Within HSE06@PBE, ordered In0.5Ga0.5S (R3m) (constrained to the InGaSe2 lattice) is found to have a calculated direct gap Eg,dir of 1.021 eV.
α-gallium(III) nitride (under biaxial strain of +2% in the (0001) plane, other dimensions fixed) was studied in GW (G0W0@PBEsol), where its calculated direct gap Eg,dir equals 2.770 eV. In experiments on unstrained GaN (hexagonal, P63mc), the band gap is 3.4 eV.
GaB5N4P2 (Amm2) (at 0.5 GPa) was studied in RPBE+D3, where its calculated direct gap Eg,dir equals 0.739 eV.
Within HSE06@PBE, ordered Cd0.5Zn0.5S (P3m1) (under biaxial strain of +4.5% in the (0001) plane, other dimensions fixed) is found to have a calculated direct gap Eg,dir of 2.048 eV.
Within PBE, KNbO3 (Pm-3m) (-2.25% biaxial strain in the (110) plane, other dimensions held) is found to have a calculated direct gap Eg,dir of 2.190 eV.
Within GW (G0W0@PBE), ordered In0.5Ga0.5N (P3m1) (under biaxial strain of +0.5% in the (10-10) plane) is found to have a calculated direct gap Eg,dir of 0.459 eV. Experimentally, In0.5Ga0.5N (alloy, wurtzite, P63mc) has a band gap of 1.75 eV (film, 295 K, optical absorption).
Ce3SnO8 (P4/mmm) was studied in r²SCAN0, where its calculated direct gap Eg,dir equals 3.681 eV.
ordered Sn0.5Ge0.5ZrO4 (Pmm2) was studied in PBE, where its calculated direct gap Eg,dir equals 0.974 eV.
Within r2SCAN, MgZn5O6 (Cm) (under biaxial strain of +0.8% in the (001) plane) is found to have a calculated direct gap Eg,dir of 1.511 eV.
K2AgInF6 (Fm-3m) was studied in PBE, where its calculated direct gap Eg,dir equals 1.502 eV.
ordered Sc0.5In0.25Al0.25N (P4/mmm) was studied in PBEsol, where its calculated direct gap Eg,dir equals 0.762 eV.
Within PBEsol, GeZn2O3 (Cm) is found to have a calculated direct gap Eg,dir of 1.683 eV.
Within rev-vdW-DF2, ordered Cd0.5Zn0.5S0.5Se0.5 (P-6m2) is found to have a calculated direct gap Eg,dir of 1.062 eV. In the lab, Cd0.5Zn0.5S0.5Se0.5 (wurtzite, P63mc) shows a band gap of 2.45 eV (film, 300 K, optical transmission).
Within HSE06@PBE, ordered MoSe0.5Te1.5 (P3m1) is found to have a calculated direct gap Eg,dir of 1.298 eV.
Within PBEsol, Ruddlesden-Popper strontium orthostannate (I4/mmm) (under biaxial strain of +1.2% in the (100) plane) is found to have a calculated direct gap Eg,dir of 3.010 eV. In experiments on unstrained Sr2SnO4 (Cmce), the optical gap is 4.6 eV (roughly, at an unstated temperature, by optical absorption).
Within PBE, SnGeO4 (Cmmm) (+1% uniaxial strain along [100]) is found to have a calculated direct gap Eg,dir of 0.571 eV.
Within HSE06@PBE, Ta2O5 (Cmmm) (-2.4% uniaxial strain along [001], other dimensions held) is found to have a calculated direct gap Eg,dir of 4.659 eV. As measured, unstrained Ta2O5 (Amm2) has a band gap of 4.0 eV (powder, diffuse reflectance).
LiAgO2 (C2/m) (at 10 GPa) was studied in PBE, where its calculated direct gap Eg,dir equals 1.031 eV.
2H-tungsten diselenide (P63/mmc) (under biaxial strain of +2% in the (0001) plane) was studied in LDA, where its calculated direct gap Eg,dir equals 1.372 eV. Experimentally, unstrained WSe2 (2H, P63/mmc) has a smallest direct gap of 1.71 eV (77 K, A exciton transition energy, exciton binding not added).
Mo2S3Se (Pmm2) (+1.2% biaxial strain in the (010) plane) was studied in HSE06@PBE, where its calculated direct gap Eg,dir equals 1.658 eV.
Within HSE06, Y3LuO6 (R3) is found to have a calculated direct gap Eg,dir of 6.087 eV.
ordered AlP0.5As0.25Sb0.25 (R3m) was studied in HSE06, where its calculated direct gap Eg,dir equals 1.308 eV.
Ba3WS6 (Fm-3m) was studied in vdW-DF, where its calculated direct gap Eg,dir equals 0.234 eV.
ordered W0.75Mo0.25O3 (Pmm2) (under biaxial strain of -0.8% in the (001) plane) was studied in r2SCAN, where its calculated direct gap Eg,dir equals 0.682 eV.
Within HSE06, double perovskite Ba2ScNbO6 (Fm-3m) is found to have a calculated direct gap Eg,dir of 4.104 eV.
Within HSE06@PBE, ordered Mg0.5Zn0.5O (P-4m2) (external pressure of 8 GPa) is found to have a calculated direct gap Eg,dir of 3.963 eV. Experimentally, Mg0.5Zn0.5O (alloy, P63mc) has a band gap of 4.5 eV (film).
Within HSE06@PBE, ordered Ba0.5Sr0.5ZrO3 (Amm2) (under biaxial strain of +4.5% in the (001) plane) is found to have a calculated direct gap Eg,dir of 4.861 eV.
Within optB88-vdW, C40 chromium disilicide (external pressure of 1.5 GPa) is found to have a calculated direct gap Eg,dir of 0.580 eV. Experiment gives CrSi2 (P6222) at ambient pressure a smallest direct gap of 0.67 eV (optical absorption).
Within HSE06@PBE, a sheet of WSeTe (+1% uniaxial strain along a shortest lattice vector, other dimensions held) is found to have a calculated direct gap Eg,dir of 1.824 eV.
Within HSE06@PBE, Ga4TeSe3 (P3m1) (+1.5% shear strain between [1-100] and [0001]) is found to have a calculated direct gap Eg,dir of 1.072 eV.
spinel cadmium indate (Fd-3m) (under biaxial strain of +1.6% in the (001) plane) was studied in PBE, where its calculated direct gap Eg,dir equals 0.887 eV.
Within HSE06@PBE, ordered Ga0.75Al0.25N (P-43m) ([111] axis strained by +1%, remaining dimensions unchanged) is found to have a calculated direct gap Eg,dir of 3.294 eV. Experimentally, Ga0.75Al0.25N (alloy, P63mc) has a band gap of 3.95 eV (film, 106 nm, 300 K, spectroscopic ellipsometry).